Computed values

crystal, symmetry, system, experiment, method, cell volume per atom [Å³/atom]
TaSi7C8, R3m, -, -, SevenNet-0 (machine-learned potential), 10.9
AsIn2P, P-4m2, +4.5% uniaxial strain along [001], -, PBEsol, 27.2
O4SiSn, Pmmm, -, -, PBEsol, 10.1
CsCl-type TiZn, -, -, -, PBEsol, 14.9
Si8Ti3V, Amm2, -, -, LDA, 13.3
Ag, R-3m, +1.5% uniaxial strain along [1-100], unstrained Ag (Fm-3m): volume 16.87 Å³/atom (diffraction), PBEsol, 16.7
AlGaN4Y2, Imma, Imma order with 46% unlike pairs, -, MACE-MPA-0+D3(BJ) (machine-learned potential), 11.5
Zn4S3Se, Pm, -0.75% uniaxial strain along [001], -, PET-OMat-S (machine-learned potential), 21.0
FeIn2MnO6, P-6m2, -, -, PBE, 12.1
HgTe, P3_221, at 0.5 GPa, HgTe (F-43m) at ambient pressure: volume 33.85 Å³/atom (diffraction), PBEsol, 29.5
CdZn3O4, Pm, -1% uniaxial strain along [010], -, MACE-MPA-0 (machine-learned potential), 13.4
MoSeTe, P-6m2, -2% biaxial strain in the (0001) plane, -, rev-vdW-DF2, 22.1
CdBeSSe, P3m1, -, -, PBE+D3(BJ), 20.5
BiMn, P6_3/mmc, at 6 GPa, BiMn (P63/mmc) at ambient pressure: volume 24.50 Å³/atom (diffraction), PBEsol, 20.1
As2Cu2Sr, P-3m1, -, -, PET-OMAD-S (machine-learned potential), 20.0
ZrW2HfSi4, Pmm2, at 4 GPa, -, PET-OMat-S (machine-learned potential), 16.1
As2MgPt, R3m, -, -, PBE, 24.6
LaRu3Si2, P6/mmm, -0.8% biaxial strain in the (0001) plane, unstrained LaRu3Si2 (P63/m): volume 16.55 Å³/atom (diffraction), PBE, 16.9
C3GeSi3Sn, P3m1, -1% uniaxial strain along [1-100], -, PBEsol, 13.8
GeN8Si4Sn, Pm, -, -, SevenNet-l3i5+D3(BJ) (machine-learned potential), 11.7
GaLi2O4Rh, P-3m1, -, -, AM05, 11.4
MoP, P6_3/mmc, +1.5% biaxial strain in the (10-10) plane, unstrained MoP (P-6m2): volume 14.35 Å³/atom (diffraction), PBEsol, 14.4
As2In5P3, I-4m2, -, -, PET-MAD-S 1.6 (machine-learned potential), 26.8
AlSe3Y, Imma, -, -, SevenNet-0 (machine-learned potential), 24.0